Formula  Space group  Case  Theory  Average volume per atom [Å3/atom]  measured
MnCl3  Cc  -  r2SCAN+rVV10  22.2  -
Cu2CdSiO4  C222  -  hybrid DFT (HSE06)  15.1  -
BS2  Cm  -  DFT (r2SCAN)  22.8  BS2 (P21/c): volume = 21.33 Å³/atom (diffraction)
ScMoTc2  Fm-3m  -  DFT (r2SCAN)  15.6  -
BaAg2CuTe3  C2/m  -  DFT (r2SCAN)  27.6  -
Ti5ON4  I4/m  -  DFT (PBEsol)  9.3  -
Mg5Ga3  I4/mcm  -  DFT (r2SCAN)  19.8  -
Cs3NbO4  I-42m  no spin  DFT (r2SCAN)  26.0  -
Y2OsSi2  C2/m  -  DFT (r2SCAN)  19.8  -
NaNbN2  Cm  no spin  DFT (r2SCAN)  12.1  -
ScBe5  P6/mmm  -  DFT (r2SCAN)  10.4  -
Pd2TeI2  Cccm  -  r2SCAN+rVV10  30.8  -